Computed values

Formula; Space group; System; Theory; Remark; Result; expt.
Au1 Mn5; P-62m; -; AM05+SOC; -; net spin moment 3.07 μB per atom; -
N2 Sc3 Sn1; P6_3/mmc; -; rMS-RPBEl; -; ΔE_f -1.45 eV atom⁻¹; -
ordered Hg0.25Zn0.75S0.5Se0.5; R3m; -; PBEsol; -; cell volume per atom 22.2 Å³/atom; -
Ga2 N5 Sc2 Y1; R3m; -; PBEsol; -; theoretical E_gap 0.76 eV; -
Ag4 Al2 La1; I4/mmm; on the lattice of LaPd4Al2; r2SCAN; -; DOS near E_F (about ±0.2 eV) 0.385 states/eV per atom; -
Fe5 Ti1; F-43m; -; PBEsol; -; "stiffness matrix element C44 114.0 GPa; largest atomic spin magnetic moment 2.818 μB; Poisson's ratio from the Hill-averaged bulk and shear moduli 0.280; aggregate compressional wave velocity V_P 6.429 km/s; aggregate shear-wave velocity V_S 3.555 km/s; θ_D from elastic constants 517.9 K"; -
copper zinc tin sulphide (Cu2ZnSnS4); Ama2; -; r2SCAN; -; ΔE_f -0.49 eV atom⁻¹; Cu2ZnSnS4 (I-4): formation enthalpy -467.6 kJ/mol
Cl6 Cs1 V1; F-43m; -; HSE06; -; "Poisson's ratio from the Hill-averaged bulk and shear moduli 0.374; aggregate compressional wave velocity V_P 1.641 km/s; aggregate shear-wave velocity V_S 0.736 km/s; θ_D from elastic constants 75.20 K"; -
HfTiBr6; P-31m; +1.5% biaxial strain in the (11-20) plane; r2SCAN+D3(BJ); doubtful: the run may have ended in a false, metastable or unconverged electronic or spin state; "DOS near E_F (about ±0.2 eV) 0.654 states/eV per atom; spin polarization near E_F 83.85 %; largest atomic spin magnetic moment 0.672 μB; strain energy E_s 2.061 meV per atom; mean in-plane stress σ_∥ (positive = tensile) 0.699 GPa"; -
Cr1 Fe4 Pt18 V1; I4/mmm; -2.4% biaxial strain in the (001) plane; r2SCAN; not the ground state; net spin moment 0.99 μB per atom; -
ordered InAl0.5Ga0.5Se3; P1; +1.5% uniaxial strain along [001]; r2SCAN; -; cell volume per atom 27.7 Å³/atom; -
Au2 La1 O4 Sc1; C2/m; -; GW (G0W0@r2SCAN); -; theoretical E_gap 3.58 eV; -
Al3N2As; I-4m2; +0.75% biaxial strain in the (001) plane; HSEsol; -; theoretical lowest direct bandgap 0.907 eV; -
ZrCo2Ga Heusler alloy; -; -2% biaxial strain in the (001) plane; PET-OMat-S (machine-learned potential); -; "strain energy E_s 7.560 meV per atom; mean in-plane stress σ_∥ (positive = tensile) -3.965 GPa"; -
Cu3 Nb1; Pm-3m; -; PBEsol+SOC; -; "DOS near E_F (about ±0.2 eV) 1.644 states/eV per atom; largest magnitude of the atomic orbital moment μ_L 0.009 μB"; -
Ni2 Rh1 Ru7; P3m1; -; PBEsol; -; cell volume per atom 12.9 Å³/atom; -
Co3 Ni2 Y1; P6/mmm; spins 120° order; PBEsol; -; net spin moment 0.00 μB per atom; -
Al3 Ir2 Mn1; P4/mmm; -; vdW-DF-cx; -; "DOS near E_F (about ±0.2 eV) 0.453 states/eV per atom; spin polarization near E_F -73.11 %; largest atomic spin magnetic moment 1.629 μB"; -
F9 Ga1 Sc2; P-3m1; -3.6% uniaxial strain along [0001]; BEEF-vdW; doubtful; harmonic mean of the directional hole effective masses 3.310 m₀; -
Re1 Se2 Te4 Ti2; P3m1; -; r2SCAN+rVV10; -; cell volume per atom 25.7 Å³/atom; -
Ta2W4Mo; R-3m; -1.2% uniaxial strain along [0001]; PET-OMat-S (machine-learned potential); -; "strain energy E_s 1.898 meV per atom; uniaxial stress σ (positive in tension) -3.113 GPa"; -
cubic SrMoO3; Pm-3m; -; PBEsol; -; cell volume per atom 12.3 Å³/atom; -
Be3HgS4; P-43m; -; HSE06; -; "density ρ 4.373 g cm⁻³; mean distance to the closest neighbouring atom 2.194 Å; unit-cell parameter a 5.132 Å; average nearest-neighbor distance at the 4-coordinate S site 2.230 Å"; -
Al2 Au2 In1 P5; C222_1; on the lattice of InGa2Al2P5; HSE06; -; theoretical E_gap 0.00 eV; -
Gd1 H1 O1; R-3m; +3% biaxial strain in the (0001) plane; HSE06; -; "harmonic mean of the directional hole effective masses 0.788 m₀; largest atomic spin magnetic moment 6.848 μB"; -
ordered CuGa0.5Al0.5S2; C2; -; PBEsol; doubtful: it relaxed to a cell whose proportions differ from the given one's by over 8%; energy relative to the ordered I-42m structure -9.606 meV per atom; -
Cd5 Mg2 Te7; R3m; -; M05-2X; -; theoretical E_gap 4.12 eV; -
titanium (Ti); Fd-3m; -; SevenNet-l3i5 (machine-learned potential); -; cell volume per atom 17.7 Å³/atom; Ti (P63/mmc): volume 17.64 Å³/atom (diffraction)
Mn1 Mo1 Nb2 Ta8; I4/mmm; -; r2SCAN; -; cell volume per atom 17.2 Å³/atom; -
monoclinic copper germanium sulphide; -; -; HSE12s; -; theoretical E_gap 1.41 eV; band gap 1.65 eV (powder, 295 K, quantum-efficiency edge)
ordered Mg0.5Cd0.5S0.5Se0.5; R3m; +1.5% uniaxial strain along [0001]; MACE-MPA-0 (machine-learned potential); -; cell volume per atom 26.9 Å³/atom; -
As1 At3 P2 Sr6; C2/m; -; PET-MAD-S 1.6 (machine-learned potential); -; cell volume per atom 37.2 Å³/atom; -